Crystal & Space group & Case & measured & Functional & Remark & Result \\
\hline
SiS2 & Cc & - & - & GGA-PBEsol & - & shear modulus (VRH average) 16.83 GPa; aggregate Young's modulus Y (VRH) 41.40 GPa; Poisson's ratio from the Hill-averaged bulk and shear moduli 0.230; polycrystalline longitudinal sound velocity 4.644 km s⁻¹; transverse elastic wave velocity in the polycrystal 2.751 km s⁻¹ \\
Mg2LaBiO6 & R-3 & - & - & HISS & - & Debye temperature from elastic constants 493.2 K \\
SrScInO$_{4}$ (strontium scandium indium oxide) & Cmc2$_{1}$, No. 36 & - & - & r²SCAN & - & electron effective mass m* 0.46 m₀ \\
SiP & R-3m, No. 166 & - & SiP (Cmc21): band gap = 1.71 eV & GW (G0W0 from HSE06) & - & calculated bandgap 1.2 eV \\
Cs$_{2}$AuI (cesium gold iodide) & P4/mmm, No. 123 & - & - & GGA-PBEsol & doubtful & electron effective mass m* 0.41 m₀ \\
Lu$_{2}$ScInN$_{4}$ (lutetium scandium indium nitride) & P4/mmm, No. 123 & - & - & PET-MAD-S 1.6 (machine-learned potential) & - & softest optical mode frequency at q = 0 (negative if unstable) 123.0 cm⁻¹ \\
TaNb2C3 & P4/nmm & - & - & MS-PBEl & - & density of states within about 0.4 eV of the Fermi energy 0.324 states/eV per atom \\
C & Fd-3m & +1.2% uniaxial strain along [111] & unstrained C (diamond, Fd-3m): smallest direct gap = 7.0 eV (approximate, optical spectrum threshold) & HSE12s & - & calculated minimum direct energy gap 6.913 eV \\